Calculated properties

At the PET-OMAD-S (machine-learned potential) level, CaZn<sub>2</sub>As<sub>2</sub> (P-3m1, no. 164) shows an atomic volume of 20.4 Å³ per atom. In experiments on it, the volume is 21.03 Å³/atom (diffraction).

At the DFT (LDA) level, Ti3Co2NiSi3 (Amm2) shows an electronic DOS in a window of about ±0.4 eV centered on the Fermi energy of 0.724 states/eV per atom.

According to DFT-PBEsol, Tl<sub>4</sub>In<sub>3</sub>GaSe<sub>8</sub> (P-42m, no. 111) has a formation energy from the elements of -0.50 eV/atom.

According to PET-MAD-S 1.6 (machine-learned potential), Sc<sub>2</sub>AlGaN<sub>4</sub> (Cm, no. 8) has an atomic volume of 10.1 Å³ per atom.

According to PBE+D3(BJ), VSe2 (P-3m1) has an a-axis lattice constant of 3.303 angstrom and a lattice parameter c of 5.977 angstrom. Experiment gives it a = 3.352 Å.

According to PBE0, a neutral S-on-Cl antisite in demicheleite-(Cl) (BiSCl) (Pnma, no. 62) (supercell of 24 atoms) (remark: doubtful) has a theoretical maximum bandgap in the neighbourhood of the Fermi energy of 1.823 eV. Experiment gives undoped BiSCl (SbSI type, Pnma) a band gap of 1.89 eV.

According to DFT-PBEsol, a B-on-C substitution in SiCO<sub>4</sub> (C222<sub>1</sub>, no. 20) (1 out of 4) has an a-axis lattice constant of 6.361 angstrom, a unit-cell edge length b of 6.364 angstrom, a lattice parameter c of 6.221 angstrom, a mean dopant–neighbour distance over the 4 closest atoms of 1.455 angstrom and a relative variation of the volume per atom of 3.307 %.

According to DFT-PBE, the (11-20) CdHgSSe surface (R3m, no. 160) (film thickness 4.3 Å) has an ionization potential (IP) of 5.69 eV.

According to DFT (r2SCAN), ordered PtGe<sub>0.5</sub>Si<sub>0.5</sub> (Pmc2<sub>1</sub>, no. 26) has an electronic DOS in a window of about ±0.2 eV centered on the Fermi energy of 0.223 states/eV per atom.

According to DFT-PBEsol, Ni<sub>2</sub>ZnGa (P4/mmm, no. 123) has an electronic DOS in a window of about ±0.2 eV centered on the Fermi energy of 0.527 states/eV per atom, an average band velocity magnitude at E<sub>F</sub> of 5.304 10⁵ m/s, a Voigt–Reuss–Hill shear modulus of 39.58 GPa, a Young's modulus E in the Hill approximation of 110.3 GPa, a C11 of 180.4 GPa and a C12 of 170.7 GPa.

At the DFT (r2SCAN) level, In<sub>2</sub>AlPAs<sub>2</sub> (Cm, no. 8) shows an a-axis lattice constant of 7.203 angstrom, a unit-cell edge length b of 12.52 angstrom and a lattice parameter c of 4.150 angstrom.

According to LDA (VWN), the (110) Heusler Co<sub>2</sub>ZnGe surface (film thickness 8.0 Å) (remark: doubtful: it includes the strain energy of another functional's geometry) has a surface energy γ of 1.83 J/m².